Calculated properties

r2SCAN+U gives GeVO₄ (Cmmm, no. 65) a bulk modulus of 262 GPa.
r2SCAN meta-GGA gives CoPt4Al3 (I4/mmm) a bulk modulus of 210 GPa.
r2SCAN meta-GGA predicts that MgCr3Te6 (P-31m) has a bulk modulus of 50 GPa.
DFT (PBEsol) gives MgNi₃C (Pm3̄m, no. 221) a bulk modulus of 194 GPa. Experimentally, MgNi3C (Pm-3m) has a bulk modulus of 156.9 GPa (powder, synchrotron XRD in a diamond anvil cell to 32 GPa).
r2SCAN meta-GGA predicts that Y₆RhO₁₂ (R3̄, no. 148) has a bulk modulus of 153 GPa.
r2SCAN+U predicts that Fe₂RuO₆ (Pbcn, no. 60) has a bulk modulus of 194 GPa.
r2SCAN meta-GGA gives MgAuAs (Pnma, no. 62) a bulk modulus of 84 GPa.
r2SCAN+U predicts that ZnMn₃O₄ (I4̄2m, no. 121) has a bulk modulus of 126 GPa.
r2SCAN+U gives CoF₃ (C2/m, no. 12) a bulk modulus of 37 GPa.
DFT (PBEsol) predicts that Co4GeSi (Pna21) has a bulk modulus of 230 GPa.
r2SCAN meta-GGA predicts that TaRhCu (Cmcm, no. 63) has a bulk modulus of 224 GPa.
r2SCAN meta-GGA predicts that Mg7Sc5Ti6S24 (P-3m1) has a bulk modulus of 78 GPa.
r2SCAN meta-GGA gives Sm₂MgSnO₆ (P2₁/c, no. 14) a bulk modulus of 161 GPa.
r2SCAN+U predicts that Cd₄NiO₅ (R3̄m, no. 166) has a bulk modulus of 158 GPa.
r2SCAN meta-GGA gives BaSr₇Ti₄Tc₄O₂₄ (Pmmm, no. 47) a bulk modulus of 189 GPa.
r2SCAN meta-GGA gives SrTcO₃ (Pm3̄m, no. 221) a bulk modulus of 191 GPa.
r2SCAN+rVV10 predicts that Ca₂SnS₄ (Pmn2₁, no. 31) has a bulk modulus of 38 GPa.
r2SCAN meta-GGA predicts that Ni₂Fe₃Te₃ (Cmcm, no. 63) has a bulk modulus of 77 GPa.
r2SCAN+rVV10 predicts that HgGaBiSe (P6₃mc, no. 186) has a bulk modulus of 46 GPa.
r2SCAN meta-GGA predicts that LiCa2Mn2P3 (P63/mmc) has a bulk modulus of 58 GPa.
r2SCAN meta-GGA predicts that Tl2RaGeTe4 (P-421c) has a bulk modulus of 22 GPa.
r2SCAN+U gives V8O9 (R-3c) a bulk modulus of 175 GPa.
r2SCAN meta-GGA predicts that LaTaTcO₆ (C2/m, no. 12) has a bulk modulus of 178 GPa.
r2SCAN meta-GGA predicts that Fe3PdN (Pm-3m) has a bulk modulus of 206 GPa.
r2SCAN meta-GGA gives TiV2C (P4/nmm) a bulk modulus of 188 GPa.
r2SCAN+U gives KMn₃Fe₂O₈(OH)₃ (P6₃/m, no. 176) a bulk modulus of 126 GPa.
r2SCAN+rVV10 gives CoBr₂ (Pnnm, no. 58) a bulk modulus of 46 GPa. When CoBr2 (P-3m1) is measured, the bulk modulus is 24.9 GPa.
r2SCAN meta-GGA predicts that HfRhAs (Pnma, no. 62) has a bulk modulus of 196 GPa.
r2SCAN meta-GGA gives LiFe₃Co₃AsP₃ (P6̄m2, no. 187) a bulk modulus of 159 GPa.
r2SCAN meta-GGA gives Ti5Cu8Zn3 (Pm-3m) a bulk modulus of 142 GPa.
r2SCAN+rVV10 predicts that Ag₂ZnGeTe₄ (I4̄2m, no. 121) has a bulk modulus of 48 GPa.
r2SCAN+rVV10 predicts that PbSnS₃ (Pnma, no. 62) has a bulk modulus of 36 GPa.